DFT results

compound & symmetry & case & functional & remark & result & measured \\
\hline
Sn$_{2}$InAg$_{9}$ & P$\bar{6}$m2, No. 187 & under biaxial strain of -1.2% in the (11$\bar{2}$0) plane & PBE & - & density of states within about 0.4 eV of the Fermi energy 0.320 states/eV per atom; total energy per atom referenced to zero strain 0.029 meV per atom; avg. in-plane stress (+ = tension) -0.383 GPa & - \\
WMo & Cmme & +2% biaxial strain in the (100) plane & r2SCAN & - & volume per atom 16.2 Å^3/atom & - \\
GeSi$_{3}$ & P3m1, No. 156 & -1.6% [0001] uniaxial strain & PBEsol & - & total energy per atom referenced to zero strain 3.257 meV per atom; tension-positive uniaxial stress -3.121 GPa & - \\
RbCs$_{2}$I$_{3}$ & I4/mmm, No. 139 & - & r2SCAN+D4+SOC & doubtful: it includes the strain energy of another functional's geometry & formation energy per atom -1.90 eV/atom & - \\
LaCe$_{2}$O$_{3}$ & P$\bar{3}$m1, No. 164 & - & SevenNet-0 (machine-learned potential) & - & G$_{VRH}$ 54.04 GPa; polycrystalline Young's modulus (Hill) 143.1 GPa; stiffness matrix element C11 202.7 GPa; stiffness matrix element C12 97.27 GPa; stiffness matrix element C13 105.3 GPa; stiffness matrix element C33 198.2 GPa & - \\
Bi2Te2S & R3m & - & MACE-MPA-0+D3(BJ) (machine-learned potential) & - & lowest zone-center optical phonon frequency (negative if imaginary) 44.09 cm-1 & - \\
ZrTiO4 & C2/m & -1% biaxial strain in the (001) plane & PBE & - & effective mass of electrons 0.79 mₑ & - \\
Mo$_{3}$WS$_{8}$ & P$\bar{6}$m2, No. 187 & under biaxial strain of -1% in the (0001) plane & GFN1-xTB (tight binding) & doubtful: it relaxed to a cell whose proportions differ from the given one's by over 8% & effective mass of electrons 1.00 mₑ & - \\
Al$_{3}$GaO$_{6}$ & Cm, No. 8 & - & r2SCAN & doubtful: it includes the strain energy of another functional's geometry & formation energy per atom -2.93 eV/atom & - \\
SnHfS3 & Pnma & - & PBEsol & - & cell length a 9.120 Å; b lattice parameter 3.667 Å; c-axis length 13.69 Å; ρ 5.707 g/cm³; average nearest-neighbor distance ⟨d$_{NN}$⟩ 2.537 Å; shortest bond length from Hf to its first coordination sphere 2.504 Å & a = 9.139, b = 3.694, c = 13.875 Å (diffraction, on the paper's own axes), density 5.578 g/cm³ (orthorhombic, calculated from X-ray cell) \\
TiWS$_{2}$Se$_{2}$ & P3m1, No. 156 & at 1.5 GPa & PBE & - & calculated E$_{g}$ 0.00 eV & - \\
Ag$_{4}$SrAsSb & R3m, No. 160 & -2.4% [0001] uniaxial strain & PBEsol & - & mean transverse normal strain 0.479 % & - \\
InTlSe2 & I4/mcm & - & PET-OMAD-S (machine-learned potential) & - & volume per atom 26.0 Å^3/atom & volume 27.77 Å³/atom (diffraction) \\
NiAs-type CrTe & P6$_{3}$/mmc, No. 194 & - & PBE & - & volume per atom 23.3 Å^3/atom & volume 21.31 Å³/atom (diffraction) \\
Bi$_{2}$AlIn & Pmmm, No. 47 & - & RPBE & - & volume per atom 29.6 Å^3/atom & - \\
CuAu-ordered GaInP$_{2}$ & P$\bar{4}$m2, No. 115 & - & SevenNet-l3i5 (machine-learned potential) & without LO-TO splitting & maximum zone-center phonon frequency (no LO-TO splitting) 335 cm-1 & GaInP2 (alloy, F-43m): highest zone-centre phonon 372 cm⁻¹ (infrared transmission) \\
ω-Ti & - & - & GFN1-xTB (tight binding) & without LO-TO splitting & maximum zone-center phonon frequency (no LO-TO splitting) 279 cm-1 & - \\
Al$_{2}$Hf$_{2}$Gd & P4$_{2}$/mnm, No. 136 & - & PBE+U & - & largest atomic spin magnetic moment 7.060 Bohr magnetons & - \\
VBi$_{2}$CoO$_{6}$ & C2/c, No. 15 & - & r2SCAN & - & largest atomic spin magnetic moment 2.660 Bohr magnetons & - \\
RuLiN & P6$_{3}$mc, No. 186 & under biaxial strain of +2.4% in the (0001) plane & PBE0 & - & calculated E$_{g}$ 1.32 eV & - \\
In$_{6}$Se$_{7}$ & P2$_{1}$/m, No. 11 & under biaxial strain of +1.6% in the (001) plane & r2SCAN & - & longest In bond length in the first coordination shell 3.255 Å; relative change in the (001) interplanar spacing -1.589 % & - \\
rock-salt NaBr & Fm-3m & - & r2SCAN & without LO-TO splitting & maximum zone-center phonon frequency (no LO-TO splitting) 125 cm-1 & NaBr (Fm-3m): highest zone-centre phonon 135 cm⁻¹ (film, far-infrared transmission) \\
InAu$_{2}$Pd & P3m1, No. 156 & at 8 GPa & r2SCAN & - & calculated E$_{g}$ 0.00 eV & - \\
RuCo & Pm$\bar{3}$m, No. 221 & using the CoFe cell parameters & r2SCAN & - & density of states within about 0.2 eV of the Fermi energy 1.324 states/eV per atom; average Fermi velocity 4.208 10⁵ m/s; spin polarisation near the Fermi level 15.80 %; largest atomic spin magnetic moment 1.937 Bohr magnetons & - \\